## Na4GaCl5 [C2/m], -2% biaxial strain in the (001) plane
r2SCAN meta-GGA results
effective mass of electrons: 1.41 m0

## In5N4Sb [R3m]
HSE06 hybrid DFT results
calculated bandgap: 0.0 eV

## Ta2CrTe6 [C2/m]
rMS-RPBEl results
remark: doubtful: it includes the strain energy of another functional's geometry
E_f: -0.3 eV/atom

## Ba7Al3O2 [Cmmm]
SevenNet-l3i5 (machine-learned potential) results
lowest ω_opt(Γ) (< 0 if imaginary): 23.34 cm^-1

## Lu2ScNbO7 [Cmcm]
r2SCAN meta-GGA results
remark: doubtful
effective mass of electrons: 1.93 m0

## Hf4Zr4Mo3WIr4 [P-43m], +3% biaxial strain in the (001) plane, other dimensions held
HSE06 hybrid DFT results
average DOS within approximately ±0.4 eV of the Fermi level: 0.723 states/eV per atom
E_strain: 44.74 meV/atom
avg. in-plane stress (+ = tension): 12.74 GPa

## cinnabar (HgS) [P3221]
GW (G0W0@PBE) results
calculated lowest direct bandgap: 2.288 eV
observed: band gap 2.0 eV

## Au2GaPb2 [Cmc2_1]
r2SCAN meta-GGA results
distance from gallium to the furthest atom in its first coordination sphere: 3.351 Å

## FeCo2Pb [Fm-3m], using the FeCo2Ga cell parameters
PBEsol+DMFT results
largest long-lived d-shell local moment in the paramagnetic state: 2.429 μB
largest equal-time local magnetic moment of any d shell: 2.638 μB

## Ir2NiCuAl6 [Amm2]
BEEF-vdW results
average DOS within approximately ±0.2 eV of the Fermi level: 0.335 states/eV per atom

## SnGe [F-43m]
DFT-LDA results
incompressibility: 56 GPa

## PNO [Cc]
DFT (PBEsol) results
vt (polycrystal): 4.419 km s⁻¹
ΘD (elastic): 616.9 K

## UO2Br [Cmcm], uniaxial [100] strain of +1.6%
HSE06+D3(BJ) results
maximum spin magnetic moment on a single atom: 0.856 μB
E_strain: 6.314 meV/atom
tension-positive uniaxial stress: 6.197 GPa

## NbMo3Se6Te2 [P3m1], (0001) in-plane biaxial strain of +1.6%
rev-vdW-DF2 results
remark: doubtful: the average over energy may be far from the value at the Fermi level itself, and can even change the other way
average DOS within approximately ±0.4 eV of the Fermi level: 0.258 states/eV per atom

## Fe2Pd2Ni5 [C2/m], (010) in-plane biaxial strain of +1.5%
r2SCAN meta-GGA results
volume: 12 Å³/atom

## ordered Hf0.25Zr0.25Ti0.5Se2, free-standing 2D crystal, uniaxial ΔL/L0 = -0.5% along the in-plane direction orthogonal to a shortest lattice vector
TASK results
E_vac − E_CBM: 5.2 eV